DFT results

| Crystal | Space group | Case | Theory | Atomic volume [Å3/atom] | measured |
|---|---|---|---|---|---|
| Ag-Sn compound Ag$_3$Sn | P-6m2, No. 187 | - | DFT (PBE) | 20.0 | Ag3Sn (Pmmn): volume 18.49 Å³/atom (diffraction) |
| tantalum tungsten oxide TaWO$_4$ | I-4m2, No. 119 | - | DFT (PBEsol) | 11.1 | - |
| iridium oxide IrO$_2$ | P4$_2$/mnm, No. 136 | uniaxial strain ∥ [110]: -2% | r2SCAN meta-GGA | 10.5 | unstrained IrO2 (P42/mnm): volume 10.68 Å³/atom (diffraction) |
| alpha-Zr | - | - | DFT (PBEsol) | 22.4 | volume 23.28 Å³/atom (diffraction) |
| lead titanium tin oxide Pb$_3$Ti$_2$SnO$_9$ | P4mm, No. 99 | (001) in-plane biaxial strain of -0.8% | DFT (PBEsol) | 13.0 | - |
| SnCd$_4$STe$_4$ | R3m, No. 160 | - | rev-vdW-DF2 | 27.2 | - |
| barium copper phosphide BaCuP | P6$_3$/mmc, No. 194 | - | PET-OMat-S (machine-learned potential) | 23.7 | - |
| Al$_4$PSb$_3$ | Pmm2, No. 25 | (001) in-plane biaxial strain of +1% | MACE-MPA-0+D3(BJ) (machine-learned potential) | 26.5 | - |
| tantalum niobium nitride TaNbN | P4/nmm, No. 129 | uniaxial strain ∥ [110]: +0.8% | DFT (PBEsol) | 12.9 | - |
| CoNiGeSi | Pmn2$_1$, No. 31 | uniaxial strain ∥ [100]: -1.5% | DFT (PBE) | 12.7 | - |
| magnesium zinc sulfide Mg$_3$ZnS$_4$ | Cmmm, No. 65 | - | SevenNet-0 (machine-learned potential) | 17.5 | - |
| Mo$_2$S$_3$Te | Imm2, No. 44 | at 2 gigapascals | PBE+D3(BJ) | 18.5 | - |
| half-Heusler LuNiSb | F-43m, No. 216 | - | DFT (PBEsol) | 19.6 | volume 20.04 Å³/atom (diffraction) |
| scandium aluminum nitride Sc$_3$AlN$_4$ | Pm-3m, No. 221 | - | RPBE | 11.1 | - |
| tantalum arsenide TaAs | I4$_1$md, No. 109 | - | DFT (PBEsol) | 17.1 | - |
| rock-salt GeC | Fm-3m | +1.5% biaxial strain in the (001) plane | LAK | 10.5 | - |